Computed values

PET-OMat-S (machine-learned potential) gives palladium nickel germanide (PdNiGe2) [Pmn2_1] (remark: without LO-TO splitting) a highest zone-center phonon frequency of 254 cm-1.
DFT-PBEsol gives tetrataenite (NiFe) (+5.4% shear strain between [110] and [001]) (remark: without LO-TO splitting) a highest zone-center phonon frequency of 312 cm-1.
BLYP gives intermetallic LaAuAl3 [I4mm] (remark: without LO-TO splitting) a highest zone-center phonon frequency of 312 cm-1.
SevenNet-l3i5 (machine-learned potential) gives Ca2Zr2SSe5 [Amm2] (remark: without LO-TO splitting) a highest zone-center phonon frequency of 360 cm-1.
DFT (LDA) gives rock salt aluminum arsenide [Fm-3m] (remark: without LO-TO splitting) a highest zone-center phonon frequency of 196 cm-1. Measurements on AlAs (zinc blende, F-43m) find a highest zone-centre phonon of 363 cm⁻¹ (Raman).
PBE+D3(BJ) gives NbWS4 [P-6m2] (+1% biaxial strain in the (0001) plane) (remark: without LO-TO splitting) a highest zone-center phonon frequency of 411 cm-1.
DFT (LDA) gives Ge2Si [I-4m2] (remark: without LO-TO splitting) a highest zone-center phonon frequency of 403 cm-1.
DFT-PBE gives HgZnTe2 [R3m] (remark: without LO-TO splitting) a highest zone-center phonon frequency of 169 cm-1.
LAK gives titanium nitride [Fm-3m] (on the lattice of ScN) (remark: without LO-TO splitting) a highest zone-center phonon frequency of 360 cm-1.
DFT-PBEsol predicts that Al6P5As [P3m1] (-1% biaxial strain in the (0001) plane) (remark: without LO-TO splitting) has a highest zone-center phonon frequency of 477 cm-1.
DFT-PBEsol predicts that rubidium copper telluride (RbCuTe) [P4/nmm] (+1% biaxial strain in the (001) plane) (remark: without LO-TO splitting) has a highest zone-center phonon frequency of 126 cm-1.
DFT-PBEsol predicts that lanthanum aluminate [Imma] (+3.38% shear strain between [100] and [010]) (remark: without LO-TO splitting) has a highest zone-center phonon frequency of 752 cm-1.